Crystal & Space group & System & Method & Remark & Computed E_gap [eV] & experiment \\
\hline
KYTi2O6 & P4/mmm & - & HSEsol & - & 3.04 & - \\
1T-iron dichloride & P-3m1 & fixed FeBr2 cell & PBE & - & 0.00 & - \\
GeSb2Se2Te2 & - & free-standing 2D crystal, uniaxial ε = +0.75% along the shortest lattice translation & LAK & - & 0.77 & - \\
ferroelectric LiTaO3 & R3c & -2.4% biaxial strain in the (11-20) plane & PBEsol & - & 3.95 & unstrained LiTaO3 (R3c): band gap 4.7 eV \\
MgSiN2 (magnesium silicon nitride) & P3m1 & - & PBE & - & 1.46 & MgSiN2 (Pna21): band gap 5.6 eV (X-ray emission and absorption) \\
HfZrTi2O8 & Imm2 & +0.8% biaxial strain in the (001) plane & PBEsol & - & 2.38 & - \\
L12 Fe3Ga & Pm-3m & uniaxially strained by -1.6% along [001] & LAK & - & 0.00 & - \\
ZrSeS & P3m1 & - & vdW-DF2 & - & 0.88 & ZrSeS (P-3m1): band gap 1.46 eV (single crystal, n-type, approximate) \\
NaSbF6 (sodium antimony hexafluoride) & Fm-3m & - & HSE06 & - & 7.34 & - \\
WMoSe2Te2 & P3m1 & under biaxial strain of +1.5% in the (0001) plane & PBE+D3(BJ) & - & 0.57 & - \\
Ga3P2As & P3m1 & - & PBE0@PBE & - & 2.72 & - \\
GaSn & Pm-3m & - & PBE & - & 0.00 & - \\
HfTiO4 (hafnium titanate) & P-4m2 & - & HSE03 & - & 3.71 & HfTiO4 (orthorhombic, Pbcn): optical gap 3.42 eV (film, annealed, indirect allowed transition, XPS Hf:Ti 0.38:0.62, optical absorption) \\
ZrHf3N4 & Cmmm & - & PBEsol & - & 0.00 & - \\
CoSBr & Pmmn & - & vdW-DF & - & 0.00 & - \\
CuAu-ordered GaAlN2 & P-4m2 & -3% uniaxial strain along [001], other dimensions held & HSE06 & - & 4.43 & - \\
Al2AsSb & R3m & ε_biax = +2.4% in the (10-10) plane, all other strains zero & revPBE+D3(BJ) & - & 0.39 & - \\
orthorhombic cadmium metastannate & - & - & HSE06 & - & 2.50 & band gap 3.0 eV (powder) \\
SnGeSi14 & Amm2 & - & GFN1-xTB (tight binding) & doubtful: the gap is so narrow that the bands may be crossed or inverted & 0.10 & - \\
Cs2AgYF6 & Fm-3m & fixed Cs2NaYF6 cell & PBE0@PBE & - & 6.14 & - \\
CO2 & P6222 & - & vdW-DF-cx & - & 6.36 & - \\
FeB2 (iron diboride) & Pnma & under biaxial strain of +1% in the (010) plane & PBEsol & - & 0.44 & - \\
AgH4GaO4 & P2/m & under 1 GPa pressure & r²SCAN+D3(BJ) & - & 1.38 & - \\
Mg4AgBi2Sb3 & Pm & - & HSE06+D3(BJ) & - & 0.00 & - \\
Li2MnCr3O8 & P63mc & - & r2SCAN & - & 0.00 & - \\
GaAlPSb & R3m & - & PBEsol & - & 0.00 & - \\
HfTiZr2Te8 & - & free-standing 2D crystal & r2SCAN & - & 0.00 & - \\
Ta2W2Mo & Fmm2 & uniaxially strained by -0.8% along [001] & PBE & - & 0.00 & - \\
In4N2PAs & Pm & - & PBEsol+D3(BJ) & - & 0.00 & - \\
InGaAlSb3 & Cm & started as Cm (form 1) & HSE06@PBE & - & 0.68 & - \\
InAlN2 & P3m1 & fixed ScAlN2 cell & PBE0 & - & 2.61 & Al0.5In0.5N (alloy, wurtzite, P63mc): optical gap 2.56 eV (film, sputtered on sapphire, degenerate n-type 10^20-10^21 cm-3, Burstein-Moss shifted) \\
CrOsO6 & P4/mbm & under biaxial strain of +1% in the (001) plane & LAK & - & 0.00 & - \\